1. monoclinic Bi2S3 (bismuth sulphide) (No. 11), with the lattice vectors of Bi2Se3: PET-OMat-S (machine-learned potential) (remark: without LO-TO splitting) top zone-centre optical mode 253 1/cm
2. ZnAl2Te4 (P-42m): DFT-r2SCAN V/N 31 A^3/atom
3. tetragonal LuTiSn (No. 129): DFT-PBEsol V/N 22 A^3/atom
4. tetragonal Ti4GaSi (No. 97): DFT-PBEsol electronic DOS in a window of about ±0.2 eV centered on the Fermi energy 0.891 states/eV per atom, Hill shear modulus 84.74 GPa, Young's modulus (Voigt–Reuss–Hill average) 210.5 GPa, elastic stiffness coefficient c11 209.3 GPa, elastic stiffness coefficient c12 102.0 GPa, elastic stiffness coefficient c13 82.44 GPa
5. SnBr2I2 (C2/c), at 3 GPa: HSE06+D3(BJ) (remark: without LO-TO splitting) top zone-centre optical mode 276 1/cm
6. Ti2Cu (P21/m): r2SCAN+SOC (remark: doubtful: it includes the strain energy of another functional's geometry) ΔHf -0.1 eV atom⁻¹ [experiment: Ti2Cu (I4/mmm): formation enthalpy = -24.6 kJ/mol (calorimetry)]
7. Fr3Cs3H2Cl4 (C2/m): DFT-PBEsol Hill shear modulus 6.28 GPa, Young's modulus (Voigt–Reuss–Hill average) 16.01 GPa, Hill-averaged Poisson ratio 0.276, longitudinal sound velocity vl (polycrystalline) 2.168 km/s, polycrystalline shear wave velocity 1.207 km/s
8. hexagonal LaTiSi3 (No. 194): DFT-PBEsol calculated band gap 0.0 eV
9. rhombohedral Zr2BTe (No. 166): DFT-r2SCAN ρ 6.800 g cm⁻³, mean nearest-neighbor separation 2.590 Å, a 3.668 Å, lattice parameter c 20.18 Å, ⟨d⟩ from the Zr site to its 3 NNs 2.455 Å
10. rhombohedral MgBiO3 (No. 148): HISS calculated direct band gap 3.180 eV, harmonic average of the effective mass of holes over crystal directions 1.479 m_e, Hill shear modulus 79.02 GPa, Young's modulus (Voigt–Reuss–Hill average) 201.9 GPa, elastic stiffness coefficient c11 265.9 GPa, elastic stiffness coefficient c12 102.2 GPa
11. tetragonal LuLi5F8 (No. 119): DFT-PBEsol static k value 15
12. cubic TaZr3C4 (No. 221): r2SCAN+SOC ΔHf -1.0 eV atom⁻¹